Within LDA, AgCuMn<sub>2</sub>As<sub>2</sub> (Pm) (uniaxial strain ε = +1.5% along [100]) is found to have a net spin moment of 0.0 μB/atom.
Within HSE06+D3(BJ), InBP<sub>2</sub> (P-4m2) is found to have a computed band-gap energy of 0.9 eV.
Y4As2O3 (P-6m2) was studied in MACE-MPA-0+D3(BJ) (machine-learned potential), where its G<sub>Hill</sub> equals 20.71 GPa, its Young's modulus (Voigt–Reuss–Hill average) equals 58.23 GPa, its single-crystal elastic constant C11 equals 146.5 GPa, its single-crystal elastic constant C12 equals 78.06 GPa, its single-crystal elastic constant C13 equals 71.07 GPa and its single-crystal elastic constant C33 equals 195.4 GPa.
GeSb2Se2Te2 (R3m) (-1% uniaxial strain along [11-20]) was studied in rev-vdW-DF2, where its average transverse strain equals 0.350 %.
Within HSE06@PBE, a two-dimensional structure of ordered W<sub>0.5</sub>Mo<sub>0.5</sub>O<sub>3</sub> is found to have a computed smallest direct gap of 3.861 eV.
Mo4SeS7 (Cm) (+2.25% biaxial strain in the (001) plane) was studied in PBE+D3(BJ), where its computed smallest direct gap equals 1.419 eV.
Within PBE, TaWO<sub>4</sub> (Cmmm) is found to have an enthalpy of formation of -2.2 eV atom⁻¹.
Fe<sub>3</sub>Rh<sub>4</sub>In (Pmmm) was studied in MACE-MPA-0 (machine-learned potential), where its G<sub>Hill</sub> equals 56.14 GPa and its Young's modulus (Voigt–Reuss–Hill average) equals 153.3 GPa.
Within Stillinger-Weber (force field), CdHg<sub>2</sub>ZnS<sub>4</sub> (Amm2) (+4.5% equibiaxial strain in (100), other strain components zero) is found to have an energy relative to the unstrained structure of 45.23 meV/atom and an average in-plane normal stress (+ tensile, − compressive) of 6.360 GPa.
Cu2Co3Ni3 (P4mm) was studied in MACE-MPA-0 (machine-learned potential), where its compression modulus equals 182 GPa.
MgZn<sub>5</sub>O<sub>6</sub> (R3) (biaxial ε<sub>∥</sub> = -3%, (10-10) plane) was studied in rigid-ion Morse (force field), where its mean atomic volume equals 11 Å³ per atom.
Na<sub>2</sub>Mg<sub>3</sub>Te<sub>4</sub> (P-43m) was studied in WC, where its CBM effective mass equals 0.18 mₑ.
Within WC, Be (P63/mmc) is found to have a D(E) averaged from about 0.2 eV below to about 0.2 eV above E<sub>F</sub> of 0.058 states/eV per atom.
Experimentally, TlGaTe2 (I4/mcm) has a volume of 30.48 Å³/atom (diffraction). Within PBE+D3(BJ), thallium gallium ditelluride (P-6m2) is found to have a mean atomic volume of 33 Å³ per atom.
Within PBE, GaAl<sub>2</sub>P<sub>2</sub>As (Imm2) (sheared by +4.5% between the [001] and [100] axes) (remark: without LO-TO splitting) is found to have a highest Γ-point phonon frequency of 429 1/cm.
cubic double perovskite La<sub>2</sub>CoFeO<sub>6</sub> was studied in PBE, where its D<sub>calc</sub> equals 7.005 g/cm3, its average nearest-neighbor distance equals 2.076 angstrom, its lattice parameter along the a axis equals 7.738 angstrom and its avg. NN distance at the Co site (6 neighbors) equals 1.904 angstrom.